TiSe in Pnma was studied in r²SCAN, where its cell length a equals 6.466 Å, its b equals 3.479 Å, its unit cell dimension c equals 6.241 Å, its ρ_calc equals 6.001 g/cm^3, its avg. NN distance rNN equals 2.535 Å and its average distance from Ti to its 8 nearest neighbors equals 2.720 Å. As measured, it has a = 6.462, b = 3.494, c = 6.222 Å (X-ray diffraction, on the paper's own axes).